Computed values

Q: What does SevenNet-l3i5 (machine-learned potential) give for BiMn2As [P-6m2] (remark: without LO-TO splitting)?
A: The highest phonon wavenumber at q = 0 (without LO–TO splitting) is 222 1/cm.

Task: estimate the GFN1-xTB (tight binding) result for 1T-TiSe2 [P-3m1] (at 2 GPa) (remark: doubtful: it relaxed to a cell whose proportions differ from the given one's by over 8%).
Answer: V/N 19 Å^3/atom
In experiments on TiSe2 (P-3m1) at ambient pressure, the volume is 21.80 Å³/atom (diffraction).

Q: What does PET-OMAD-S (machine-learned potential) give for KCNTe [Pbcm]?
A: The formation enthalpy is -0.1 eV per atom.

Q: What does GGA-PBE give for ZrHf2S6 [P-3m1]?
A: The crystallographic density Dx is 5.834 g/cc, the mean nearest-neighbor separation is 2.694 Å, the lattice parameter along the a axis is 4.416 Å, the c-axis lattice parameter is 10.79 Å and the average distance from the S site to its 4 nearest neighbors is 2.703 Å.

Task: estimate the GGA-PBEsol result for sodium orthothioborate [C2/c] ([001]–[010] shear strain: +4.5%).
Answer: strain energy 1.260 meV atom⁻¹ and shear stress τ 0.442 GPa

Task: estimate the LDA result for Ga2ScPO7 [Cm] (under uniaxial strain of +1.5% in the [010] direction).
Answer: electron effective mass 0.46 m_0

Task: estimate the MACE-MPA-0 (machine-learned potential) result for MnSrSi2 [I4/mmm].
Answer: V/N 21 Å^3/atom

Task: estimate the GGA-PBE result for In3GaSbAs3 [R3m] (-0.5% biaxial strain in the (0001) plane).
Answer: V/N 30 Å^3/atom